DFT results

crystal, symmetry, system, functional, result, measured
hcp Zn, P63/mmc, -, PBEsol, volumetric mass density 7.552 g/cm³; average nearest-neighbour interatomic distance 2.584 angstrom; lattice parameter a 2.584 angstrom; cell length c 4.971 angstrom; ⟨d⟩ from the Zn site to its 12 NNs 2.742 angstrom, "density = 7.14 g/cm³ (hcp, 293 K), a = 2.66, c = 4.94 Å (hexagonal)"
Ag1 Bi1 Mg1, No. 216, -, PBEsol, volumetric mass density 7.762 g/cm³; average nearest-neighbour interatomic distance 2.872 angstrom; lattice parameter a 6.634 angstrom; ⟨d⟩ from the Bi site to its 4 NNs 2.872 angstrom, -
As1 Ga3 P2, No. 156, -, PBEsol, volumetric mass density 4.580 g/cm³; average nearest-neighbour interatomic distance 2.367 angstrom; lattice parameter a 3.896 angstrom; cell length c 9.544 angstrom; ⟨d⟩ from the Ga site to its 4 NNs 2.386 angstrom, -
S2 Tl1 Y1, No. 166, -, PBEsol, volumetric mass density 5.936 g/cm³; average nearest-neighbour interatomic distance 2.837 angstrom; lattice parameter a 3.959 angstrom; cell length c 22.10 angstrom; ⟨d⟩ from the Tl site to its 6 NNs 3.170 angstrom, "a = 4.04, c = 22.47 Å (alpha-NaFeO2 type)"
ordered Cs0.5Rb0.5I, No. 123, -, PBEsol, volumetric mass density 3.722 g/cm³; average nearest-neighbour interatomic distance 3.748 angstrom; average bond length from Rb to its 6 closest atoms 3.748 angstrom; average bond length from Cs to its 6 closest atoms 3.748 angstrom, -
Ru4 Si3 Ti1, No. 229, -, PBEsol, volumetric mass density 8.819 g/cm³; average nearest-neighbour interatomic distance 2.541 angstrom; lattice parameter a 5.867 angstrom; average bond length from Ti to its 8 closest atoms 2.541 angstrom; average bond length from Si to its 8 closest atoms 2.541 angstrom, -
lanthanum(III) phosphate, No. 141, -, PBEsol, volumetric mass density 4.766 g/cm³; average nearest-neighbour interatomic distance 1.703 angstrom; lattice parameter a 7.200 angstrom; cell length c 6.289 angstrom; ⟨d⟩ from the La site to its 8 NNs 2.482 angstrom, "LaPO4 (monazite, P21/c): density = 5.08 g/cm³ (calculated from cell)"
C1 Hf1 N1 Ti1, No. 123, -, PBEsol, volumetric mass density 9.730 g/cm³; average nearest-neighbour interatomic distance 2.201 angstrom; lattice parameter a 3.113 angstrom; cell length c 4.445 angstrom; ⟨d⟩ from the Ti site to its 6 NNs 2.208 angstrom, -
Al1 Ba1 Si1, No. 187, -, PBEsol, volumetric mass density 3.966 g/cm³; average nearest-neighbour interatomic distance 2.830 angstrom; lattice parameter a 4.286 angstrom; cell length c 5.064 angstrom; ⟨d⟩ from the Si site to its 3 NNs 2.475 angstrom, -
Mg2SSe, P3m1, -, PBEsol, volumetric mass density 2.731 g/cm³; average nearest-neighbour interatomic distance 2.478 angstrom; lattice parameter a 4.119 angstrom; cell length c 6.606 angstrom; ⟨d⟩ from the Mg site to its 4 NNs 2.509 angstrom, -
TlInS2-III, P63/mmc, -, PBEsol, volumetric mass density 6.818 g/cm³; average nearest-neighbour interatomic distance 2.766 angstrom; lattice parameter a 3.833 angstrom; cell length c 14.67 angstrom; shortest In nearest-neighbor distance 2.641 angstrom, "a = 3.83, c = 14.88 Å (X-ray diffraction)"
ordered Zr0.25Ti0.75N, No. 123, -, PBEsol, volumetric mass density 6.020 g/cm³; average nearest-neighbour interatomic distance 2.087 angstrom; lattice parameter a 3.055 angstrom; cell length c 8.595 angstrom; ⟨d⟩ from the Zr site to its 6 NNs 2.181 angstrom, -
Ca1 Ga2, No. 166, -, PBEsol, volumetric mass density 4.184 g/cm³; average nearest-neighbour interatomic distance 2.781 angstrom; lattice parameter a 3.723 angstrom; cell length c 17.80 angstrom; ⟨d⟩ from the Ga site to its 3 NNs 2.631 angstrom, -
hcp elemental cadmium, No. 194, -, PBEsol, volumetric mass density 8.945 g/cm³; average nearest-neighbour interatomic distance 2.969 angstrom; lattice parameter a 2.969 angstrom; cell length c 5.469 angstrom; ⟨d⟩ from the Cd site to its 12 NNs 3.098 angstrom, "density = 8.64 g/cm³ (hcp, 293 K), a = 2.97 Å (hcp)"
hafnium oxysulfide, No. 198, -, PBEsol, volumetric mass density 8.435 g/cm³; lattice parameter a 5.629 angstrom; ⟨d⟩ from the Hf site to its 3 NNs 2.056 angstrom, "a = 5.682 Å (single crystal, X-ray diffraction)"
ordered Ga0.5In0.5P, No. 156, -, PBEsol, volumetric mass density 4.510 g/cm³; average nearest-neighbour interatomic distance 2.406 angstrom; lattice parameter a 3.986 angstrom; cell length c 6.595 angstrom; ⟨d⟩ from the In site to its 4 NNs 2.506 angstrom, -
hcp Re, P63/mmc, -, PBEsol, volumetric mass density 21.24 g/cm³; average nearest-neighbour interatomic distance 2.731 angstrom; lattice parameter a 2.751 angstrom; cell length c 4.442 angstrom; ⟨d⟩ from the Re site to its 12 NNs 2.741 angstrom, "density = 21.04 g/cm³ (hexagonal, 293 K), a = 2.761, c = 4.458 Å (hcp, X-ray diffraction)"
zinc-blende ZnSe, -, under biaxial strain of -0.8% in the (001) plane, PBEsol, volumetric mass density 5.409 g/cm³; average nearest-neighbour interatomic distance 2.433 angstrom; minimum first-shell distance around Zn 2.433 angstrom; d_max from Zn to its first coordination shell 2.433 angstrom; relative change in the (001) interplanar spacing 0.951 %, unstrained ZnSe (F-43m): density = 5.266 g/cm³
Mo1 N2 V1, No. 44, -, PBEsol, volumetric mass density 7.940 g/cm³; average nearest-neighbour interatomic distance 2.098 angstrom; lattice parameter a 2.791 angstrom; cell parameter along the b axis 5.434 angstrom; cell length c 4.824 angstrom; ⟨d⟩ from the V site to its 6 NNs 2.103 angstrom, -
ScAu2Al, Fm-3m, -, PBEsol, volumetric mass density 11.23 g/cm³; average nearest-neighbour interatomic distance 2.818 angstrom; lattice parameter a 6.508 angstrom; ⟨d⟩ from the Au site to its 8 NNs 2.818 angstrom, a = 6.53 Å
Al1 Ca1 H1 Si1, No. 156, -, PBEsol, volumetric mass density 2.387 g/cm³; average nearest-neighbour interatomic distance 2.088 angstrom; lattice parameter a 4.121 angstrom; cell length c 4.547 angstrom; ⟨d⟩ from the Ca site to its 3 NNs 2.400 angstrom, "a = 4.133, c = 4.761 Å (powder)"
C3 Ta2 Ti1, No. 139, -, PBEsol, volumetric mass density 11.60 g/cm³; average nearest-neighbour interatomic distance 2.162 angstrom; lattice parameter a 3.113 angstrom; cell length c 13.17 angstrom; ⟨d⟩ from the Ti site to its 6 NNs 2.192 angstrom, -
ordered Ga0.5In0.5N, No. 166, -, PBEsol, volumetric mass density 8.077 g/cm³; average nearest-neighbour interatomic distance 2.187 angstrom; lattice parameter a 3.133 angstrom; cell length c 15.42 angstrom; ⟨d⟩ from the Ga site to its 6 NNs 2.152 angstrom, -
HfWVC2, R3m, -, PBEsol, volumetric mass density 12.31 g/cm³; average nearest-neighbour interatomic distance 2.118 angstrom; lattice parameter a 3.078 angstrom; cell length c 21.56 angstrom; ⟨d⟩ from the W site to its 3 NNs 2.078 angstrom, -
Ca1 Cu1 S2, No. 123, -, PBEsol, volumetric mass density 3.617 g/cm³; average nearest-neighbour interatomic distance 2.440 angstrom; lattice parameter a 4.549 angstrom; cell length c 3.722 angstrom; ⟨d⟩ from the S site to its 2 NNs 2.274 angstrom, -
Pt1 Ru2, No. 164, -, PBEsol, volumetric mass density 15.78 g/cm³; average nearest-neighbour interatomic distance 2.609 angstrom; lattice parameter a 2.696 angstrom; cell length c 6.643 angstrom; ⟨d⟩ from the Ru site to its 12 NNs 2.684 angstrom, -
fluorite-type cobalt disilicide, No. 225, under uniaxial strain of +2% in the [110] direction, PBEsol, volumetric mass density 5.058 g/cm³; average nearest-neighbour interatomic distance 2.299 angstrom; minimum first-shell distance around Si 2.299 angstrom; d_max from Si to its first coordination shell 2.315 angstrom; mean transverse strain ε_trans -0.570 %, unstrained CoSi2 (Fm-3m): density = 4.9 g/cm³ (300 K)
Al1 Au1 Ga1, No. 216, superlattice with 1/1 periodicity, PBEsol, volumetric mass density 8.930 g/cm³; average nearest-neighbour interatomic distance 2.608 angstrom; lattice parameter a 6.022 angstrom; average bond length from Ga to its 4 closest atoms 2.608 angstrom; average bond length from Al to its 4 closest atoms 2.608 angstrom, -
alpha-Ti, P63/mmc, -, PBEsol, volumetric mass density 4.779 g/cm³; average nearest-neighbour interatomic distance 2.835 angstrom; lattice parameter a 2.897 angstrom; cell length c 4.577 angstrom; ⟨d⟩ from the Ti site to its 12 NNs 2.866 angstrom, "density = 4.49 g/cm³ (given as specific gravity), a = 2.95, c = 4.684 Å (α, hP2, 298 K)"
InAl2As3, P3m1, -, PBEsol, volumetric mass density 4.429 g/cm³; average nearest-neighbour interatomic distance 2.481 angstrom; lattice parameter a 4.113 angstrom; cell length c 10.07 angstrom; ⟨d⟩ from the As site to its 4 NNs 2.520 angstrom, -
Nb1 V1, No. 221, -, PBEsol, volumetric mass density 7.819 g/cm³; average nearest-neighbour interatomic distance 2.707 angstrom; lattice parameter a 3.126 angstrom; ⟨d⟩ from the Nb site to its 8 NNs 2.707 angstrom, -
Re1 W1, No. 221, -, PBEsol, volumetric mass density 20.26 g/cm³; average nearest-neighbour interatomic distance 2.701 angstrom; lattice parameter a 3.118 angstrom; ⟨d⟩ from the Re site to its 8 NNs 2.701 angstrom, -